wurtzite BN, +2.4% uniaxial deformation along [1-100] by BLYP => volume 6.3 Å³ per atom [experiment: unstrained BN (F-43m): volume = 5.91 Å³/atom (diffraction)]
α-AlAgO2 by PBEsol+D3 => theoretical band gap 1.49 eV [experiment: optical gap = 3.6 eV (powder, diffuse reflectance)]
Ga3AlSb4 (space group P-43m), at 4 GPa by HSE06 hybrid DFT => theoretical band gap 1.20 eV
Mg2SrP2 (space group I4/mmm, no. 139) by HSE06 hybrid DFT => volume 22.5 Å³ per atom
GaInS2Se (space group Cmc2_1, no. 36), -1.5% uniaxial deformation along [010] by r2SCAN+rVV10 => volume 23.1 Å³ per atom
Al4SiC4 (space group P63mc), +3% uniaxial strain along [1-100] by PBE0 (remark: without LO-TO splitting) => highest-frequency Γ mode without LO–TO splitting 934 cm⁻¹
AsSeCl (space group P3m1), at 4 GPa by r2SCAN+D3(BJ) => theoretical smallest valence-to-conduction band gap at the same k-point 1.148 eV
Pd2V3 (space group I4/mmm, no. 139) by DFT (PBEsol) => lowest zone-center optical phonon frequency (negative if imaginary) 102.6 cm⁻¹, basal-plane resistivity due to electron-phonon scattering at 300 K 17.92 uOhm cm, ρc (phonon-limited, 300 K) 35.88 uOhm cm, electron-phonon mass enhancement parameter λ 0.399, electronic MFP λe (T = 300 K) 5.255 nm
LiKO (space group Cmce, no. 64) by r2SCAN+D3(BJ) => total (electronic + ionic) dielectric constant 8.9
HfZrV10 (space group C2/m) by MACE-MPA-0 (machine-learned potential) (remark: without LO-TO splitting) => highest-frequency Γ mode without LO–TO splitting 250 cm⁻¹
Ca2SrBaS4 (space group Cmmm, no. 65) by PET-OMAD-S+D3(BJ) (machine-learned potential) => polycrystalline shear modulus in the Voigt-Reuss-Hill approximation 34.84 GPa, E_Hill 87.45 GPa, highest Γ-point phonon frequency of the simulation cell 286.4 cm⁻¹, BaSr3S4–BaCa3S4 mixing energy (Cmmm endmembers as reference) 37.44 meV/atom, Poisson's ratio (Hill) 0.255, longitudinal wave speed cL in a polycrystal 5.444 km s⁻¹
Hf3CN2 (space group P-3m1, no. 164) by r2SCAN meta-GGA => density of electronic states g(E) within roughly 0.2 eV on either side of the Fermi level 0.259 states/eV per atom, isotropically averaged Drude plasma energy 7.511 eV, bare in-plane plasma frequency ωp,ab 7.633 eV, bare c-axis plasma frequency ωp,c 7.260 eV, ρ0λ averaged over transport directions 8.794 10⁻¹⁶ Ω m², ρ0λ within the basal plane 8.522 10⁻¹⁶ Ω m²
Sr3BaO4 (space group Pm-3m, no. 221), ε_biax = -2% in the (001) plane by TASK => theoretical band gap 3.72 eV
Ca2Cs2Br5Cl (space group Amm2, no. 38) by DFT (PBEsol) => formation enthalpy -2.17 eV/atom
CaSe3 (space group Pc, no. 7), lattice parameters set to BaSe3 values by r2SCAN meta-GGA (remark: doubtful: it relaxed to a cell whose proportions differ from the given one's by over 8%; without LO-TO splitting) => highest-frequency Γ mode without LO–TO splitting 250 cm⁻¹
delafossite CoPdO2 by HSE12s => lowest zone-center optical phonon frequency (negative if imaginary) 176.9 cm⁻¹